Si: silicon with 1 P added and 3 Si removed, in charge state −1, structure 12a79b
functional: our DFT code (PBEsol)
net change in energy since the start: 0.15 eV

CsCu4S3(001) (space group P4/mmm, tetragonal)
functional: PBE
electron work function: 1.34 eV

Al8Ba3Mg (space group P4/mmm, tetragonal)
functional: r2SCAN
volume per atom: 26.5 A^3/atom

AuBa2I2 (space group R-3m, rhombohedral)
functional: vdW-DF3-opt2
area-normalized exfoliation energy: 11.1 meV/Å^2

AsCuOTh (space group P4/nmm, tetragonal)
functional: r²SCAN+rVV10
volume per atom: 16.4 A^3/atom

NO4PSr3 (space group C2/m, monoclinic)
functional: r2SCAN
theoretical electronic band gap: 4.21 eV

AlSb on GaSb at +1.5% strain, cation first
functional: our DFT code (PBE)
remark: positive if it keeps its carrier in the second material
valence-band offset ΔE_v: 0.415 eV
ΔE_CB: 0.872 eV

IrLu2Os(110) (space group Fm-3m, cubic)
functional: r2SCAN
electron work function: 4.05 eV

rock-salt PZr
functional: r2SCAN
ρ: 5.48 g/cm^3
decomposition energy (negative if stable): 44 meV atom⁻¹
cohesion energy: 6.05 eV per atom
Fermi-level density of states: 0.45 per eV per atom
lab value: density = 5.43 g/cm³ (α, X-ray)

CuSr (space group R-3m, rhombohedral)
functional: r2SCAN
magnetization M: 0.00 μB/atom

vacancy-ordered double perovskite Cl6PdRb2
functional: HSE06
magnetization M: 0.00 μB/atom

Al3Ba (space group Cmcm, orthorhombic)
functional: r2SCAN
magnetization M: 0.00 μB/atom

CsCl-type BeTi, face: (1 0 0)
functional: r²SCAN+rVV10
Wulff-averaged surface energy: 2.94 J/m2
degree of flatness of the equilibrium particle shape: 1
elongation of the equilibrium crystal shape: 1
sphericity (Wulff construction): 0.98
formation energy ΔE_f for a 5 nm crystallite: 0.119 eV per atom
proportion of the equilibrium crystal habit covered by {100} faces: 9 %

Ru (10-11) twin with Be and Cu
functional: VASP (PBEsol)
ideal work of separation: 5.47 J/m2
embrittling potency of the solute: 0.637 eV per solute
grain boundary excess length: 0.812 angstrom

γ-BLi3N2
functional: r2SCAN
heat of formation: -0.96 eV per atom
lab value: BLi3N2 (P42/mnm): formation enthalpy = -534.5 kJ/mol (high-temperature oxide melt drop solution calorimetry)

CuLiTe (space group P6_3mc, hexagonal)
functional: r²SCAN+rVV10
magnetization M: 0.00 μB/atom

Pd2Si2Sr (space group I4/mmm, tetragonal)
functional: r²SCAN+rVV10
volume per atom: 18.3 A^3/atom

ordered BeTe0.25Se0.75 (space group R3m, rhombohedral)
functional: r²SCAN with spin-orbit coupling
VB-edge spin splitting Δ_v from r2SCAN: 0.000 meV
r2SCAN-calculated Rashba SOC parameter α of the VB edge: 0.00 eV Å
CBM spin splitting (r2SCAN): 0.000 meV
r²SCAN conduction-band-edge Rashba constant: 0.02 eV Å
valley splitting energy at the top of the valence band with the r2SCAN meta-GGA: 0.000 meV

GaP:Zn ([Zn] = 1×10¹⁷ cm⁻³, ε = +0.19%)
functional: VASP (r²SCAN)
impurity ionization energy: 58.1 meV
RMS radius: 2.09 nm
carrier freeze-out point: 185 K

O3TlV (space group Pbcm, orthorhombic)
functional: PBEsol
volume per atom: 16.3 A^3/atom

silicon containing 10^18.61 Al atoms/cm³ and 10^18.6 Sb atoms/cm³ as grown in a 10^−3.5 bar hydrogen ambient at 400 °C
functional: HSE (25% exact exchange in Si, 33% in Ge) defect energies in mass action
common logarithm of the number of holes per cubic centimeter: 16.83
log₁₀(solubility/cm⁻³): 12.71
supersaturation in energy terms: 0.387 eV

Lu2Sb2ThZr (space group P222_1, orthorhombic)
functional: r²SCAN+rVV10
magnetization M: 0.00 μB/atom

ErMn2Ge2 (space group I4/mmm)
functional: r2SCAN
heat of formation: -0.56 eV per atom

AlClO (space group Pmmn, orthorhombic)
functional: DD-r²SCANH
theoretical electronic band gap: 9.40 eV

MoB (space group I41/amd)
functional: r2SCAN
magnetization M: 0.00 μB/atom

GaHf11N12 (space group P-6m2, hexagonal)
functional: r2SCAN
volume per atom: 12.0 A^3/atom

ZnTe with 11% ZnSe, doped with 10^17.3 cm⁻³ Li, grown at 1000 °C with anion share 0.8
functional: HSE (33% exact exchange) defect energies in mass action
common logarithm of the number of holes per cubic centimeter: 17.69

crystal of GaS with cadmium doping of 10^17.7 per cm³, thermally annealed at 575 °C following 900 °C growth at anion share 1 under hydrogen at 10^−2 bar
functional: VASP (PBEsol with hybrid band edges)
remark: hydrogen from H2 or its compound with the anion, whichever gives it the lower chemical potential
common logarithm of the number of holes per cubic centimeter: 9.718
thermal ionisation energy of the acceptor: 0.566 eV
log₁₀(solubility/cm⁻³): 17.38
supersaturation in energy terms: 0.117 eV

ScCuPb (space group P63mc)
functional: r2SCAN
heat of formation: -0.39 eV per atom

Be2Ta3 (space group P4/mbm, tetragonal)
functional: r2SCAN
theoretical electronic band gap: 0.00 eV
lab value: band gap = 0 eV (tetragonal, a metal, no gap)

antifluorite Na2Po, H in an interstitial position
functional: the study of a defect (r²SCAN+rVV10, against HSE06's band edges)
E_f(defect) at E_F = (E_V + E_C)/2 for the most favorable chemical potentials: 1.81 eV

half-Heusler BiPdZr(100)
functional: r²SCAN+rVV10
surface energy γ: 1.05 J/m2